Calculated properties

AlO₄P (I4₁/a, no. 88) by HSE → computed smallest valence-to-conduction band separation at the same k-point 7.57 eV
Ag₂Cl₂Pt₂Sb₄Sr₅ (R3̄m, no. 166) by r²SCAN → shear elastic modulus 23 GPa, elastic modulus (E) 60 GPa
YPd4Cu (I4/mmm) by r²SCAN → net spin moment 0.00 μB/atom
BNiTa (Cmcm, no. 63) by GGA-PBEsol → bulk modulus K 276 GPa
Cu₂Te₃(201̄) (C2/m, no. 12) by r2SCAN+rVV10 → vacuum work function 4.79 eV
GeTa₂Te₄ (P2₁/c, no. 14) by r2SCAN+rVV10 → bulk modulus K 40 GPa
In₂Ni₄O₁₂RhSb (R3, no. 146) by r2SCAN+U (remark: the magnetic order is undecided) → maximum local magnetic moment 1.67 μ_B, saturation magnetization 0.32 T, abs(P(EF)) 100 %
Ge₂TiZr (Pmn2₁, no. 31) by r2SCAN+rVV10 → bulk modulus K 137 GPa
Au₃CuHf₂ (P4/nmm, no. 129) by r²SCAN → volumetric mass density 15.92 g/cm³, energy relative to the most stable decomposition products 64 meV per atom, cohesion energy 4.94 eV atom⁻¹, DOS at EF 0.37 per eV per atom
stolzite (O₄PbW) by r²SCAN → net spin moment 0.00 μB/atom
Al₈Ba₂La₅NaZn₁₆ (P4/mmm, no. 123) by r2SCAN+rVV10 → E_f -0.41 eV atom⁻¹
Hg₂SSe₃Zn₂ (C2, no. 5) by HSEsol → computed VBM–CBM gap 1.05 eV
CoCu10Si (I4/mmm) by r²SCAN → E_f -0.02 eV atom⁻¹
F₁₂LiMg₄Rh (P2₁2₁2, no. 18) by r²SCAN → bulk modulus K 92 GPa
HfK₈Nb₇O₂₄ (R3m, no. 160), neutral vacancy on the O sublattice (V(O)) by r²SCAN → total magnetic moment difference (cell with one vacancy minus perfect cell) 0.00 μ_B
Ba₂GePdSi₂ (Pmm2, no. 25) by r2SCAN+rVV10 → volumetric mass density 5.44 g/cm³, energy relative to the most stable decomposition products 28 meV per atom, cohesion energy 4.43 eV atom⁻¹, DOS at EF 0.42 per eV per atom
NaNbTe₂ (P6₃/mmc, no. 194) by r2SCAN+rVV10 → shear elastic modulus 34 GPa, elastic modulus (E) 83 GPa
SrZrRu3Sn2 (P4/nmm) by a learned potential, on slabs that it relaxed and DFT didn't → Wulff-averaged surface energy from slabs optimized by a machine learning interatomic potential without DFT relaxation 0.86 J/m2, Wulff area fraction of the main facet family from slabs relaxed with a machine-learning potential but not with DFT 67 %, equilibrium crystal shape (ECS) flatness (slabs relaxed by ML potential, not DFT) 3.76, Wulff shape elongation (MLIP-relaxed slabs, no DFT relaxation) 1, equilibrium morphology sphericity (slabs optimised by ML potential, not by DFT) 0.68
BiNb₃O₁₀ (P1̄, no. 2) by HSE → computed VBM–CBM gap 2.76 eV
La2YO3 (P-3m1) by r²SCAN → volumetric mass density 7.19 g/cm³, energy relative to the most stable decomposition products 65 meV per atom, cohesion energy 6.50 eV atom⁻¹, DOS at EF 0.48 per eV per atom
O₉Ta₂Ti₂(110) (C2/c, no. 15) by r²SCAN → γ_surf 1.04 J/m2
CaCuLiSi(012) (Pmmn, no. 59) by r²SCAN (remark: perhaps lowered by a distortion) → γ_surf 0.70 J/m2
FeCo4As4 (I4/m) by r²SCAN → net spin moment 0.89 μB/atom
N₄Zr₃ (C2/c, no. 15) by r²SCAN → shear elastic modulus 88 GPa, elastic modulus (E) 229 GPa [experimental value: N4Zr3 (Pnma): Young's modulus = 171.5 GPa (film, mean of five paired hardness and modulus readings)]